Cs2NiO2 (I4/mmm): theory against experiment

### Lattice constant c
| source | value | notes |
|---|---|---|
| hybrid DFT (HSE06) | 13.63 Å | calculated |
| DFT (PBEsol) | 13.39 Å | calculated |
| experiment | 13.561 Å | 298 K, powder X-ray diffraction |

### Lattice constant a
| source | value | notes |
|---|---|---|
| hybrid DFT (HSE06) | 4.444 Å | calculated |
| DFT (PBEsol) | 4.353 Å | calculated |
| experiment | 4.407 Å | 298 K, powder X-ray diffraction |